Relaxed structures from a DFT study of 2H-MoS2 (P63/mmc) with Fe on 4.17% of the Mo sites (7.7×10²⁰ cm⁻³); bulk layered crystal, periodic array of neutral dopants, at the undoped r2SCAN+rVV10 lattice

They can include metastable forms, forms that only their symmetry keeps from distorting, and reference structures, such as a clean host or a free molecule. Many lattices were held, and may come from another functional.

A doped cell (1 Fe, 23 Mo and 48 S atoms), relaxed in r2SCAN+rVV10 on the undoped crystal's lattice:
72
Lattice="0 10.9923 0 -9.5196 5.4962 0 0 0 12.4361" pbc="T T T"
S -6.358 3.706 1.549
S -4.752 6.414 1.538
S -1.556 6.381 1.549
S -6.299 9.187 1.535
S -7.928 11.914 1.538
S -3.158 3.667 1.554
S -3.163 9.138 1.553
S -4.774 11.928 1.553
S -1.605 11.898 1.579
S -9.509 14.668 1.554
S -8.049 6.537 1.666
S -9.47 8.997 1.666
Fe -0.205 1.713 3.109
Mo -7.94 4.615 3.109
Mo -4.76 4.593 3.109
Mo -1.56 4.557 3.109
Mo -3.154 7.296 3.109
Mo -6.28 7.401 3.109
Mo -7.837 10.097 3.109
Mo -4.742 10.087 3.109
Mo -1.601 10.072 3.109
Mo -9.509 12.817 3.109
Mo -3.184 12.814 3.109
Mo -6.365 12.857 3.109
S -8.049 6.537 4.552
S -9.47 8.997 4.552
S -1.605 11.898 4.639
S -6.358 3.706 4.669
S -3.158 3.667 4.664
S -4.752 6.414 4.68
S -1.556 6.381 4.669
S -3.163 9.138 4.665
S -6.299 9.187 4.683
S -7.928 11.914 4.68
S -4.774 11.928 4.665
S -9.509 14.668 4.664
S -0.013 1.824 7.77
S -4.771 4.573 7.77
S -1.596 4.572 7.768
S -6.36 7.321 7.768
S -3.184 7.32 7.769
S -0.011 7.322 7.77
S -7.946 10.068 7.768
S -4.77 10.07 7.77
S -1.598 10.07 7.768
S -6.358 12.819 7.769
S -3.185 12.817 7.768
S -7.945 15.569 7.768
Mo -3.183 3.657 9.327
Mo -0.012 3.655 9.327
Mo -7.946 6.406 9.327
Mo -4.772 6.406 9.327
Mo -1.597 6.404 9.327
Mo -6.358 9.153 9.327
Mo -3.184 9.153 9.327
Mo -0.011 9.155 9.327
Mo -7.945 11.901 9.327
Mo -4.771 11.903 9.327
Mo -1.599 11.901 9.327
Mo -6.359 14.651 9.327
S -0.013 1.824 10.884
S -4.771 4.573 10.884
S -1.596 4.572 10.887
S -6.36 7.321 10.886
S -3.184 7.32 10.885
S -0.011 7.322 10.884
S -7.946 10.068 10.886
S -4.77 10.07 10.884
S -1.598 10.07 10.886
S -6.358 12.819 10.885
S -3.185 12.817 10.886
S -7.945 15.569 10.887

A doped cell (1 Fe, 23 Mo and 48 S atoms, net moment 2 μB), relaxed in r2SCAN+rVV10 on the undoped crystal's lattice:
72
Lattice="0 10.9923 0 -9.5196 5.4962 0 0 0 12.4361" pbc="T T T"
S -6.346 3.667 1.545
S -3.176 3.666 1.549
S -4.762 6.41 1.545
S -1.584 6.412 1.545
S -6.344 9.162 1.549
S -3.174 9.163 1.545
S 0 9.157 1.549
S -7.936 11.908 1.545
S -4.758 11.907 1.545
S -1.52 0.955 1.625
S 0 3.587 1.625
S -8 6.451 1.625
Fe 0 1.832 3.109
Mo -4.764 4.582 3.109
Mo -1.607 4.596 3.109
Mo -6.323 7.338 3.109
Mo -3.173 7.328 3.109
Mo 0 7.324 3.109
Mo -7.913 10.092 3.109
Mo -4.756 10.078 3.109
Mo -1.59 10.051 3.109
Mo -6.346 12.824 3.109
Mo -3.197 12.834 3.109
Mo -7.93 15.547 3.109
S -1.52 0.955 4.593
S 0 3.587 4.593
S -8 6.451 4.593
S -6.346 3.667 4.673
S -3.176 3.666 4.669
S -4.762 6.41 4.673
S -1.584 6.412 4.673
S -6.344 9.162 4.669
S -3.174 9.163 4.673
S 0 9.157 4.669
S -7.936 11.908 4.673
S -4.758 11.907 4.673
S -3.172 1.831 7.768
S 0 1.832 7.77
S -7.933 4.582 7.768
S -4.76 4.58 7.77
S -1.585 4.579 7.768
S -6.348 7.328 7.768
S -3.173 7.328 7.769
S 0 7.328 7.77
S -7.934 10.076 7.768
S -4.76 10.076 7.77
S -1.587 10.078 7.768
S -6.346 12.824 7.769
Mo -1.586 0.916 9.327
Mo -6.347 3.664 9.327
Mo -3.172 3.664 9.327
Mo 0 3.663 9.327
Mo -7.934 6.413 9.327
Mo -4.76 6.412 9.327
Mo -1.587 6.412 9.327
Mo -6.347 9.16 9.327
Mo -3.173 9.161 9.327
Mo 0 9.161 9.327
Mo -7.933 11.908 9.327
Mo -4.759 11.909 9.327
S -3.172 1.831 10.886
S 0 1.832 10.884
S -7.933 4.582 10.886
S -4.76 4.58 10.884
S -1.585 4.579 10.886
S -6.348 7.328 10.886
S -3.173 7.328 10.885
S 0 7.328 10.884
S -7.934 10.076 10.886
S -4.76 10.076 10.884
S -1.587 10.078 10.886
S -6.346 12.824 10.885

A doped cell (1 Fe, 23 Mo and 48 S atoms, net moment 2 μB), relaxed in r2SCAN+rVV10 on the undoped crystal's lattice:
72
Lattice="0 10.9923 0 -9.5196 5.4962 0 0 0 12.4361" pbc="T T T"
S -6.33 3.659 1.549
S -4.747 6.401 1.549
S -1.583 6.429 1.549
S -3.189 9.155 1.549
S -7.936 11.925 1.549
S -4.773 11.897 1.549
S -3.152 3.652 1.557
S 0 3.687 1.552
S -7.914 6.401 1.552
S -6.368 9.148 1.557
S 0 9.185 1.557
S -1.606 11.897 1.552
Fe 0 1.832 3.109
Mo -7.906 4.583 3.109
Mo -4.744 4.571 3.109
Mo -1.571 4.602 3.109
Mo -6.335 7.304 3.109
Mo -3.173 7.328 3.109
Mo 0 7.346 3.109
Mo -7.949 10.098 3.109
Mo -4.775 10.067 3.109
Mo -1.613 10.079 3.109
Mo -6.346 12.824 3.109
Mo -3.184 12.8 3.109
S -6.33 3.659 4.669
S -3.152 3.652 4.662
S 0 3.687 4.666
S -7.914 6.401 4.666
S -4.747 6.401 4.669
S -1.583 6.429 4.669
S -6.368 9.148 4.662
S -3.189 9.155 4.669
S 0 9.185 4.662
S -7.936 11.925 4.669
S -4.773 11.897 4.669
S -1.606 11.897 4.666
S -3.173 1.832 7.769
S 0 1.832 7.769
S -7.933 4.581 7.769
S -4.759 4.58 7.769
S -1.586 4.58 7.769
S -6.347 7.328 7.769
S -3.173 7.328 7.769
S 0 7.329 7.769
S -7.934 10.076 7.769
S -4.76 10.076 7.769
S -1.587 10.077 7.769
S -6.346 12.824 7.769
Mo -1.587 0.916 9.327
Mo -6.347 3.665 9.327
Mo -3.172 3.664 9.327
Mo 0 3.664 9.327
Mo -7.933 6.412 9.327
Mo -4.76 6.412 9.327
Mo -1.586 6.412 9.327
Mo -6.347 9.16 9.327
Mo -3.173 9.161 9.327
Mo 0 9.161 9.327
Mo -7.933 11.908 9.327
Mo -4.759 11.908 9.327
S -3.173 1.832 10.886
S 0 1.832 10.885
S -7.933 4.581 10.886
S -4.759 4.58 10.885
S -1.586 4.58 10.886
S -6.347 7.328 10.886
S -3.173 7.328 10.885
S 0 7.329 10.885
S -7.934 10.076 10.886
S -4.76 10.076 10.885
S -1.587 10.077 10.886
S -6.346 12.824 10.885

A doped cell (1 Fe, 23 Mo and 48 S atoms, net moment 2 μB), relaxed in r2SCAN+rVV10 on the undoped crystal's lattice:
72
Lattice="0 10.9923 0 -9.5196 5.4962 0 0 0 12.4361" pbc="T T T"
S -6.343 3.675 1.543
S -4.768 6.401 1.544
S -1.576 6.403 1.547
S -3.166 9.143 1.541
S -6.323 9.161 1.543
S -7.916 11.909 1.541
S -4.747 11.902 1.547
S -9.51 14.633 1.543
S -1.529 0.922 1.611
S -3.154 3.651 1.555
S -8.056 6.481 1.646
S -9.498 9.104 1.611
Fe -0.09 1.882 3.103
Mo -4.756 4.576 3.108
Mo -1.563 4.588 3.107
Mo -6.325 7.35 3.107
Mo -3.175 7.312 3.108
Mo -1.576 10.017 3.107
Mo -7.878 10.094 3.107
Mo -4.742 10.071 3.107
Mo -9.507 12.809 3.107
Mo -6.334 12.831 3.108
Mo -3.169 12.798 3.107
Mo -7.943 15.541 3.107
S -1.527 0.922 4.6
S -8.058 6.482 4.566
S -9.497 9.102 4.6
S -6.343 3.675 4.672
S -3.153 3.651 4.659
S -4.769 6.402 4.672
S -1.576 6.402 4.668
S -3.166 9.143 4.673
S -6.324 9.161 4.671
S -7.916 11.908 4.673
S -4.747 11.902 4.668
S -9.51 14.634 4.672
S -3.176 1.833 7.767
S -0.005 1.835 7.769
S -7.937 4.585 7.767
S -4.763 4.582 7.769
S -1.589 4.582 7.767
S -6.352 7.33 7.767
S -3.177 7.33 7.769
S -0.003 7.33 7.769
S -7.937 10.078 7.768
S -4.763 10.078 7.769
S -1.59 10.079 7.768
S -6.35 12.827 7.769
Mo -1.59 0.919 9.326
Mo -6.35 3.667 9.326
Mo -3.176 3.666 9.326
Mo -0.004 3.666 9.326
Mo -7.938 6.415 9.326
Mo -4.764 6.414 9.326
Mo -1.59 6.414 9.326
Mo -6.351 9.162 9.326
Mo -3.176 9.162 9.326
Mo -0.003 9.163 9.326
Mo -7.936 11.91 9.326
Mo -4.763 11.911 9.326
S -3.176 1.833 10.885
S -0.004 1.835 10.883
S -7.937 4.584 10.885
S -4.763 4.582 10.884
S -1.589 4.582 10.885
S -6.352 7.33 10.885
S -3.177 7.33 10.884
S -0.003 7.33 10.883
S -7.937 10.078 10.885
S -4.763 10.078 10.883
S -1.59 10.079 10.885
S -6.349 12.827 10.884
